Calculated properties

At the PBEsol level, Zr4GaCdC2 (P-6m2) shows a V/N of 17 Å³ per atom.
At the PBEsol level, CuCo3Ni2 (Amm2, #38) shows a V/N of 11 Å³ per atom.
According to r²SCAN+D3(BJ), C14H8ClNO2 (P2_12_12_1, #19) (P = 3 GPa) has a V/N of 9 Å³ per atom. In experiments on C14H8ClNO2 (P212121) at ambient pressure, the volume is 10.99 Å³/atom (294 K, diffraction).
According to LDA, NiAs-type magnesium telluride (P6_3/mmc, #194) (-0.5% uniaxial strain parallel to [1-100]) has a V/N of 25 Å³ per atom. Experiment gives unstrained MgTe (P63mc) a volume of 32.42 Å³/atom (diffraction).
According to AM05, InSb (P-6m2) has a V/N of 26 Å³ per atom. Measurements on InSb (F-43m) find a volume of 34.12 Å³/atom (diffraction).
According to SevenNet-l3i5 (machine-learned potential), La6FeCoSn2 (I4mm, #107) (remark: doubtful) has a V/N of 31 Å³ per atom.
At the PBEsol level, Ba3V2O3S4 (P6_3, #173) shows a V/N of 21 Å³ per atom. Measurements on Ba3V2O3S4 (P63) find a volume of 22.12 Å³/atom (293 K, diffraction).
According to rMS-RPBEl, palladium ditelluride (Pa-3, #205) (P = 4 GPa) has a V/N of 23 Å³ per atom. Experiment gives PdTe2 (P-3m1) at ambient pressure a volume of 23.90 Å³/atom (113 K, diffraction).
According to r2SCAN, BaSrLaRuO6 (F-43m) (remark: not the ground state) has a V/N of 16 Å³ per atom.
At the HSE06 level, BaScAlO4 (Imma) shows a V/N of 14 Å³ per atom.
According to PBEsol, Cu2ZnSnSe2Te2 (C2, #5) (+2.25% uniaxial strain parallel to [001]) has a V/N of 25 Å³ per atom.
According to r2SCAN, Si2Te3 (P1) has a V/N of 29 Å³ per atom.
At the PET-OMat-S (machine-learned potential) level, Ta2W4Mo (R-3m, #166) (-1.2% uniaxial strain parallel to [0001]) shows a V/N of 17 Å³ per atom.
According to r2SCAN, Ba2CdIn7 (P-4m2, #115) has a V/N of 30 Å³ per atom.
At the PET-MAD-S 1.6 (machine-learned potential) level, Hg4STe3 (R3m) shows a V/N of 33 Å³ per atom.
According to AM05, NiPdHg2 (P4/mmm, #123) has a V/N of 16 Å³ per atom.
At the r2SCAN level, chromium nitride (I4/mmm, #139) shows a V/N of 9 Å³ per atom. When CrN (Fm-3m) is measured, the volume is 8.92 Å³/atom (diffraction).
According to PBEsol, Na3ReH6 (Fm-3m, #225) has a V/N of 12 Å³ per atom.
According to r²SCAN+D3(BJ), C12H8N2O4 (P-1, #2) (P = 2 GPa) has a V/N of 8 Å³ per atom. As measured, C12H8N2O4 (P-1) at ambient pressure has a volume of 9.78 Å³/atom (298 K, diffraction).
At the LDA level, CsCl-type cesium bromide (Pm-3m, #221) ((110) in-plane biaxial strain of -1.6%) shows a V/N of 35 Å³ per atom.
According to r2SCAN, copper gallium sulfide (F-43m, #216) has a V/N of 19 Å³ per atom. As measured, CuGaS2 (I-42d) has a volume of 18.72 Å³/atom (diffraction).
At the r2SCAN level, CoNi2CuSn4 (P3m1) shows a V/N of 17 Å³ per atom.
At the MS-B86bl level, Cd4La3CePd8 (R-3m, #166) shows a V/N of 22 Å³ per atom.
At the optB88-vdW level, Pt3Ag2Cu2 (I4mm, #107) shows a V/N of 15 Å³ per atom.
At the PBEsol level, Sc2TaCo2 (Cmmm, #65) shows a V/N of 17 Å³ per atom.
At the HSE06+D3(BJ) level, CrIrTe (Cmcm, #63) shows a V/N of 18 Å³ per atom.
At the MACE-MPA-0 (machine-learned potential) level, Ir2NiSn (P4/mmm) shows a V/N of 15 Å³ per atom.
At the PET-MAD-S 1.6+D3(BJ) (machine-learned potential) level, C4H6N2S3 (P21/c) shows a V/N of 12 Å³ per atom. When it is measured, the volume is 12.83 Å³/atom (295 K, diffraction).
According to PBEsol, molybdenum diarsenide (C2/m, #12) ((001) in-plane biaxial strain of +3.6%) has a V/N of 17 Å³ per atom. In experiments on unstrained MoAs2 (C2), the volume is 16.77 Å³/atom (diffraction).
At the PBEsol level, Nb4Mo2C3 (P3m1) shows a V/N of 13 Å³ per atom.
At the PBEsol level, Ba3LiMg4 (P4/mmm, #123) shows a V/N of 35 Å³ per atom.
According to HSE06+D3, zirconium diselenide (R-3m, #166) has a V/N of 27 Å³ per atom.